Calculated properties

compound & space group & case & theory & remark & CBM effective mass [m0] & lab value \\
\hline
C12H6Te6 & C2/c & - & optB86b-vdW & doubtful & 2.17 & - \\
Cs2In3I2Br3 & C2/m & - & DFT-r2SCAN & - & 0.90 & - \\
CH3N3O2S & P-1 & - & DFT (LDA) & - & 5.27 & - \\
O6PbSc2Zr & R3 & - & DFT-r2SCAN & - & 1.34 & - \\
SeO3 & Ama2 & - & rev-vdW-DF2 & - & 0.59 & - \\
zinc-blende CdSe & F-43m & - & GLLB-SC & - & 0.09 & CdSe (F-43m): electron mass = 0.119 m_e (film, doped, 10.5 nm, 4.2 K, cyclotron resonance) \\
Rb2TaNbO6 & Imm2 & +1.12% shear strain between [010] and [100] & DFT-PBEsol & - & 0.48 & - \\
Pb7STe6 & C2/m & - & DFT-PBEsol & doubtful & 0.12 & - \\
MgZn4STe4 & I-4m2 & +3% uniaxial strain along [110] & DFT-r2SCAN & - & 0.15 & - \\
C10H5ClF2P2OS & P-1 & - & rVV10 & doubtful & 4.26 & - \\
Pb7SnS6Se2 & C2/m & - & DFT-r2SCAN & doubtful & 0.16 & - \\
ordered MgS0.25Se0.5Te0.25 & Aem2 & - & BLYP & - & 0.21 & - \\